How well do first-principles methods describe CuMnVO4 (Cmcm)?

Volume. Calculations give 11.69 Å³/atom with HSE06, 11.45 Å³/atom with r2SCANh, 11.63 Å³/atom with PBE, 11.56 Å³/atom with r2SCAN+U, 11.49 Å³/atom with r2SCAN+U+rVV10, 11.39 Å³/atom with r2SCAN, 11.24 Å³/atom with r2SCAN+rVV10 and 12.12 Å³/atom with PBE+U. Measurements give 11.67 Å³/atom (293 K, diffraction).

Néel temperature. Calculations give 20 K with r2SCAN+U. In the lab it is 20 K (for Mn, roughly, of the Mn moments, by magnetic susceptibility and heat capacity).